Computed values

crystal & space group & case & functional & remark & result & measured \\
\hline
ZnTlAlSe3Te & P1 & -1.5% biaxial strain in the (001) plane & B3LYP & - & calculated lowest direct bandgap 1.526 eV; E(ε) − E(0) 2.360 meV/atom; avg. in-plane stress (+ = tension) -0.864 GPa & - \\
As3SScY3 & Amm2, #38 & - & r2SCAN & - & electronic density of states near the Fermi level (within about 0.4 eV) 0.238 states/eV per atom; highest Γ-point phonon frequency of the simulation cell 273.0 cm-1; Sc4As3S–Y4As3S mixing energy (Cmmm endmembers as reference) 23.70 meV/atom & - \\
Au2RuBr6 & R-3 & - & HSE06 & doubtful: it includes the strain energy of another functional's geometry & heat of formation -0.21 eV atom⁻¹ & - \\
tungsten aluminum boride (W4AlB) & I422, #97 & - & HSE06 & - & calculated bandgap 0.00 eV & - \\
K3VO4 & I-42m & -2% biaxial strain in the (001) plane & PBEsol & without LO-TO splitting & highest Γ-point phonon frequency 819 cm-1 & - \\
Ti2N2O & I4/mmm & - & PET-MAD-S 1.6 (machine-learned potential) & without LO-TO splitting & highest Γ-point phonon frequency 712 cm-1 & - \\
Ga2Se2Te & R-3m, #166 & using the Sb2Se2Te cell parameters & r²SCAN+rVV10 & - & lowest optical-branch frequency at the BZ center (negative for an imaginary mode) -105.4 cm-1 & - \\
Rb2CaClI3 & Immm & - & r2SCAN & - & average high-frequency dielectric constant 2.831; orientationally averaged refractive index in the long-wavelength limit 1.683 & - \\
BaCaBiF & P4/nmm & - & PBEsol & - & lowest optical-branch frequency at the BZ center (negative for an imaginary mode) 42.49 cm-1 & - \\
MgO2 & Cmcm & - & LDA & - & volume 9.8 Å³ per atom & - \\
Y3Pd2Cu intermetallic & P4/mmm, #123 & - & SG4 & - & electronic density of states near the Fermi level (within about 0.2 eV) 0.599 states/eV per atom & - \\
LuNiSiN & P4/nmm & - & HSE06 & - & electronic density of states near the Fermi level (within about 0.2 eV) 0.225 states/eV per atom & - \\
BiBr4Lu3O4 & I4mm, #107 & - & HSE06+D3(BJ) & - & calculated bandgap 4.20 eV & - \\
SSc2Si & R-3m, #166 & - & r2SCAN & - & length of lattice vector a 3.753 Å; length of lattice vector c 18.97 Å; mass density 3.231 g/cc; mean NN distance 2.680 Å & - \\
PNO & I212121 & +1.6% uniaxial strain along [100] & r²SCAN+D4 & without LO-TO splitting & highest Γ-point phonon frequency 1284 cm-1 & - \\
tantalum gallium fluoride (TaGa2F8) & C2/m, #12 & - & HSE06 & - & electronic density of states near the Fermi level (within about 0.4 eV) 0.044 states/eV per atom & - \\
lead niobium oxide (PbNb2O6) & C2/m, #12 & (001) plane strained biaxially by +3% & HSE06 & - & calculated bandgap 3.80 eV & - \\
francium lanthanum oxide (FrLaO2) & P63/mmc, #194 & using the FrYO2 cell parameters & r²SCAN+D3(BJ)-ATM & without LO-TO splitting & highest Γ-point phonon frequency 496 cm-1 & - \\
2H-S2Sn & P-3m1, #164 & +1.6% [11-20] uniaxial strain & PBEsol on HSE06 bands + spin-orbit coupling & - & electron mobility (directional average, 300 K) 73.00 cm²/Vs; μn (∥ stress, 300 K) 116.1 cm²/Vs; mean electron mobility transverse to the applied stress at 300 K 51.44 cm²/Vs; 300 K hole mobility μp, avg. over crystal directions 10.56 cm²/Vs; hole mobility along the stress direction at 300 K 3.319 cm²/Vs; average hole mobility perpendicular to the stress at 300 K 14.19 cm²/Vs & unstrained S2Sn (P-3m1): electron mobility = 50 cm²/(V s) (single crystal) \\
NbCo5 intermetallic & Cmmm, #65 & using the NbIr5 cell parameters & r2SCAN & - & magnetic moment 1.37 Bohr magnetons per atom & - \\
scheelite-type BiNaO8W2 & I-4, #82 & - & r²SCAN0 & - & calculated bandgap 5.35 eV & BiNaO8W2 (alloy, I41/a): band gap = 3.47 eV (optical absorption) \\
ordered Cd0.25Hg0.75Te & P-43m, #215 & - & TPSS & doubtful: it includes the strain energy of another functional's geometry & CdTe–HgTe mixing energy (F-43m endmembers as reference) 3.482 meV/atom & - \\
ordered Al0.5Ga1.5Te3 & P1, #1 & - & GW (G₀W₀@HSE06) & - & calculated bandgap 1.22 eV & - \\
ordered PbGe0.75Sn0.25 & P3m1, #156 & - & HSE06 & - & stiffness matrix element C33 75.57 GPa; stiffness matrix element C44 16.70 GPa; Hill-averaged Poisson ratio 0.317; polycrystalline longitudinal sound velocity 2.892 km s⁻¹; transverse sound velocity vt of the polycrystalline aggregate 1.496 km s⁻¹; Debye temperature (elastic) 154.8 K & - \\
sodium indium scandium sulfide (Na2InScS4) & P-3m1, #164 & - & PBEsol & without LO-TO splitting & highest Γ-point phonon frequency 357 cm-1 & - \\
lanthanum lutetium hydride (LaLuH4) & P4/nmm, #129 & 2/2 superlattice & PBEsol & - & Debye temperature (elastic) 359.6 K & - \\
TaAu5 & C2/m & at 12 GPa & r2SCAN & - & calculated bandgap 0.00 eV & - \\
B5P3Sb2 & R3m, #160 & (0001) plane strained biaxially by +1% & PBEsol & doubtful: the gap is so narrow that the bands may be crossed or inverted & calculated lowest direct bandgap 1.010 eV & - \\
RhPb2 intermetallic & I4/mcm, #140 & - & HISS & - & volume 21.5 Å³ per atom & volume = 21.64 Å³/atom (diffraction) \\
ordered Zn2Si0.5Ge0.5O4 & F-43m, #216 & - & rigid-ion Morse (force field) & - & Hill shear modulus 95.95 GPa; Young's modulus (Voigt–Reuss–Hill average) 246.1 GPa; highest Γ-point phonon frequency of the simulation cell 909.8 cm-1; Zn2GeO4–Zn2SiO4 mixing energy (Fd-3m endmembers as reference) 5.036 meV/atom; Hill-averaged Poisson ratio 0.282; polycrystalline longitudinal sound velocity 7.277 km s⁻¹ & - \\
barium aluminum gallium telluride (BaAlGaTe4) & P-42m, #111 & - & r2SCAN & - & heat of formation -1.02 eV atom⁻¹ & - \\
GeO3Sn & R3, #146 & - & HLE16 & - & harmonic mean of the directional hole effective masses 0.946 mₑ & - \\